Simulation summary

211 MAX phase AlTa2C, under 10 GPa by r2SCAN+SOC => volume 13.6 Å3/atom
BaCrS2 (barium chromium sulfide) (P4/nmm, tetragonal), AFM ↑↓↑↓ by r2SCAN meta-GGA => magnetization M 0.00 μ_B/atom
stannite ZnCu2GeS4, uniaxial strain ε = +1% along [001] by DFT (PBEsol) => calculated energy band gap 0.38 eV; vs measured: unstrained ZnCu2GeS4 (stannite, I-42m): band gap 2.25 eV (300 K, direct)
B7As3Sb4 (R3), -1.2% biaxial strain in the (0001) plane by mTASK => hole conductivity effective mass (directional harmonic mean) 0.189 m_e
ZrPdSb (zirconium palladium antimonide) (Pnma, orthorhombic) by MS-PBEl => volume 19.5 Å3/atom; vs measured: volume 19.17 Å³/atom (diffraction)
Al2GaBP4 (Imm2, orthorhombic) by HSE06 hybrid DFT => density of electronic states g(E) within roughly 0.2 eV on either side of the Fermi level 0.141 states/eV per atom
MgZrNi2Sb2 (magnesium zirconium nickel antimonide) (R3m, rhombohedral) by SevenNet-0 (machine-learned potential) => B_0 102 GPa
Mg2PbCl6 (magnesium lead chloride) (P-31m, trigonal) by PET-MAD-S 1.6 (machine-learned potential) => elastic constant C44 20.51 GPa, Poisson's ratio ν_H in the Hill approximation 0.312, longitudinal wave velocity of the polycrystalline aggregate 4.213 km/s, v_t (polycrystal) 2.201 km/s, Debye temperature (elastic) 249.7 K
Cl (Pbca, orthorhombic) by HSE06+D3 => electron effective mass 2.76 m_e
Ni2Co4Al3 intermetallic (P-3m1, trigonal), keeping the Ti2Co4Al3 lattice by DFT (PBEsol) => magnetization M 0.54 μ_B/atom
SrZrO3 (Cmcm), at 2.5 GPa by DFT (PBEsol) => volume 13.5 Å3/atom; vs measured: SrZrO3 (Pnma) at ambient pressure: volume 13.79 Å³/atom (diffraction)
La2RhPt3Pb4 intermetallic (P-4m2, tetragonal) by DFT (PBEsol) => formation enthalpy -0.48 eV per atom